First-principles data

compound  space group  method  calculated E_g [eV]  experimental value
rhombohedral CdIn2SnO6  #146  an optimally tuned hybrid with spin-orbit coupling  3.02  -
rhombohedral Bi15Sc16TaS48  #146  HSE06  0.93  -
cubic NaPF6  #225  HSE06  9.92  -
Ag24NbSb7S32  Cm  r²SCANh  1.42  -
monoclinic Bi7Ta3O18  #12  HSE06  3.55  -
TlAg17In9Al9O36  P3m1  r²SCANh  1.69  -
orthorhombic SrTi2O5  #62  HSE06  4.77  -
monoclinic La3Ru2Sn3  #12  r²SCAN  0.00  -
cation-ordered wurtzite Zn3WN4  -  HSE06  3.85  band gap 4.0 eV (powder, diffuse reflectance)
NaSn3P3  Pmc21  HSE06 with spin-orbit coupling  1.66  -
orthorhombic SrCaAuN  #63  HSE06  0.00  -
monoclinic SbAs3Se6  #11  G0W0 with spin-orbit coupling  0.93  -